Computed values

Formula  Space group  Case  Functional  Remark  Result  measured
tetragonal Nb2Al2Pb3BaO12  I4mm, No. 107  -  DFT-PBEsol  -  softest optical mode frequency at q = 0 (negative if unstable) -68.11 cm⁻¹  -
Ru  -  (0001)-plane biaxial strain: +1.5%  rev-vdW-DF2  -  volume per atom 14.0 Å³ per atom  unstrained Ru (P63/mmc): volume = 13.57 Å³/atom (diffraction)
2H-WSe2  -  (0001) in-plane biaxial strain of +2.4%, no out-of-plane cell relaxation  vdW-DF-C09  -  energy difference ΔE with respect to the unstrained lattice 16.25 meV/atom; ⟨σ_∥⟩ (tension positive) 5.064 GPa  -
monoclinic ordered Ge0.5Si4.5C2  Cm, No. 8  -  AM05  -  D(E) averaged from about 0.4 eV below to about 0.4 eV above E_F 0.113 states/eV per atom  -
Ta3NbO10  Amm2  -  DFT-PBEsol  -  d_max from O to its first coordination shell 1.992 Å  -
Mg5S4Te  I-4m2  -  DFT-r2SCAN  -  m_h* (harmonic average over directions) 0.627 m0  -
Lu2Ge2O5  P-3m1  at 3 GPa  PET-MAD-S 1.6 (machine-learned potential)  -  volume per atom 13.5 Å³ per atom  -
monoclinic GaIn2PAs2  Cm, No. 8  (001)-plane biaxial strain: -1%  DFT-PBEsol  -  lattice parameter along the a axis 13.60 Å; cell parameter along the b axis 4.109 Å; cell parameter along the c axis 5.924 Å; crystal density 5.317 g/cm³; average nearest-neighbor distance 2.447 Å; shortest Ga nearest-neighbour distance 2.344 Å  -
ordered SnPtS2Te1.5Se0.5  -  ultrathin sheet, ε_xx = +4.5%, other strain components zero, x ∥ shortest lattice vector  DFT-PBEsol  -  energy difference ΔE with respect to the unstrained lattice 15.01 meV/atom; uniaxial stress (tension positive) 2.660 N/m  -
rhombohedral Al3Ba3SiGe2  R32, No. 155  (0001)-plane biaxial strain: +1.5%  DFT-PBE  -  D(E) averaged from about 0.2 eV below to about 0.2 eV above E_F 0.554 states/eV per atom; energy difference ΔE with respect to the unstrained lattice 4.471 meV/atom; ⟨σ_∥⟩ (tension positive) 1.611 GPa  -
monoclinic NbInP2I2  P2/m, No. 10  -  vdW-DF-C09  doubtful  D(E) averaged from about 0.2 eV below to about 0.2 eV above E_F 0.564 states/eV per atom  -
InGa3Al2N6  Cm  +3% biaxial strain in the (010) plane, other dimensions held  DFT-PBEsol  -  calculated E_g^dir 1.246 eV  -
orthorhombic AlB3As4  Imm2, No. 44  -  PBE+D3(BJ)  doubtful  D(E) averaged from about 0.2 eV below to about 0.2 eV above E_F 0.065 states/eV per atom  -
hexagonal NbZrN2  P-6m2, No. 187  (0001) in-plane biaxial strain of +1%, no out-of-plane cell relaxation  DFT-PBEsol  -  average nearest-neighbor distance 2.229 Å; shortest Zr nearest-neighbour distance 2.284 Å; d_max from Zr to its first coordination shell 2.284 Å  -
LiCl  F-43m  -  PBE+D3  doubtful: it includes the strain energy of another functional's geometry  energy relative to the rock-salt phase 4.92 meV/atom  -
rhombohedral ordered AlP0.5As0.5  R3m, No. 160  (0001)-plane biaxial strain: -1%  DFT-PBEsol  -  volume per atom 21.3 Å³ per atom  -
orthorhombic ordered Na1.5Li0.5ZnS2  Imm2, No. 44  uniaxially strained by +0.8% along [100]  DFT-PBEsol  -  energy difference ΔE with respect to the unstrained lattice 0.283 meV/atom; axial stress under uniaxial loading (tensile positive) 0.632 GPa  -
orthorhombic Mn2CdO4  Fddd, No. 70  -  revTPSS  -  largest local magnetic moment (spin contribution) 3.622 μ_B  -
hexagonal ReMoTe4  P-6m2, No. 187  at 3 gigapascals  HSEsol  -  largest local magnetic moment (spin contribution) 0.915 μ_B  -
rhombohedral Ti8C5  R-3m, No. 166  (0001) in-plane biaxial strain of +3%, no out-of-plane cell relaxation  GFN1-xTB (tight binding)  -  energy difference ΔE with respect to the unstrained lattice 31.14 meV/atom; ⟨σ_∥⟩ (tension positive) 12.62 GPa  -
RbNaO  P4/nmm  at 1.5 GPa  DFT-PBEsol  -  volume strain ε_V -7.200 %  -
tetragonal Ti2AlCuO6  P4/mmm, No. 123  -  DFT (LDA)  doubtful  D(E) averaged from about 0.2 eV below to about 0.2 eV above E_F 0.052 states/eV per atom  -
MnP-type PtGe  Pnma  -  TPSS  -  D(E) averaged from about 0.2 eV below to about 0.2 eV above E_F 0.259 states/eV per atom  -
rhombohedral PtSn3S8  R-3m, No. 166  -  DFT-PBE  -  m_h* (harmonic average over directions) 1.579 m0; Voigt–Reuss–Hill shear modulus 26.40 GPa; VRH Young's modulus 64.92 GPa; C11 73.16 GPa; C12 20.66 GPa  -
trigonal WSSe  P-3m1, No. 164  strained +3% in shear between [1-100] and [11-20]  PBE+D3(BJ)  -  calculated E_g^dir 1.708 eV  WSSe (alloy, P63/mmc): optical gap = 1.77 eV (1 layer, micro-photoluminescence peak)
tetragonal CrWHf2N2  P4mm, No. 99  -  DFT-r2SCAN  -  enthalpy of formation -1.19 eV/atom  -
tetragonal ordered Mg0.5Cd0.25Zn0.25Se  P4/mmm, No. 123  -  LAK  -  calculated VBM–CBM gap 0.00 eV  -
monoclinic In2Sc5N7  C2/m, No. 12  C2/m ordered phase, 38% dissimilar pairs  RPBE  doubtful: it includes the strain energy of another functional's geometry  enthalpy of formation -1.07 eV/atom  -
monoclinic ordered Hg0.125Zn0.875S0.75Se0.25  Cm, No. 8  -  Stillinger-Weber (force field)  -  Voigt–Reuss–Hill shear modulus 31.32 GPa; VRH Young's modulus 83.43 GPa  -
cubic YS  Fm-3m, No. 225  cell parameters taken from LaS  PET-MAD-S 1.6 (machine-learned potential)  -  bulk modulus B_0 42 GPa  unstrained YS (Fm-3m): bulk modulus = 96.95 GPa (single crystal, from ultrasonic single-crystal elastic constants)
KMgLaTeO6  F-43m  -  DFT-PBE  -  effective mass of electrons 0.39 m0  -
tetragonal Ni3PtCo3W  P-4m2, No. 115  uniaxially strained by +2% along [110]  CHGNet 0.3.0 (machine-learned potential)  -  energy difference ΔE with respect to the unstrained lattice 2.036 meV/atom; axial stress under uniaxial loading (tensile positive) 2.813 GPa  -